{"compound": "orthorhombic K2LiScP2", "space_group": "Ibam", "method": "HSEsol", "theoretical direct gap Eg^dir [eV]": 1.99, "mass per unit volume [g cm⁻³]": 2.14, "ΔE vs. competing phases [meV per atom]": -30}
{"compound": "rhombohedral Pb3Ti4F18", "space_group": "R-3", "method": "DFT-r2SCAN", "theoretical direct gap Eg^dir [eV]": 0.74}
{"compound": "hexagonal Ba3Ho4O9", "space_group": "P-6", "method": "DFT-HSE06", "remark": "4f levels left out", "theoretical direct gap Eg^dir [eV]": 4.69}
{"compound": "matlockite-type neodymium oxychloride", "method": "DFT-PBE", "remark": "4f levels left out", "theoretical direct gap Eg^dir [eV]": 4.77, "experimental value": "NdOCl (P4/nmm): band gap = 4.57 eV (nanostructure)"}
{"compound": "cubic rubidium nickel chloride", "space_group": "Pm-3m", "method": "DFT-PBE", "theoretical direct gap Eg^dir [eV]": 0.76}
{"compound": "monoclinic niobium tetrabromide", "space_group": "C2/m", "method": "PBE+D3", "theoretical direct gap Eg^dir [eV]": 0.84}
{"compound": "rhombohedral potassium lithium sulfate", "space_group": "R3", "method": "DFT-HSE06", "theoretical direct gap Eg^dir [eV]": 7.12, "mass per unit volume [g cm⁻³]": 2.25, "ΔE vs. competing phases [meV per atom]": 16, "experimental value": "KLiSO4 (P63): density = 2.393 g/cm³"}
{"compound": "orthorhombic CsCuZnF6", "space_group": "Imma", "method": "DFT-PBE", "theoretical direct gap Eg^dir [eV]": 0.36}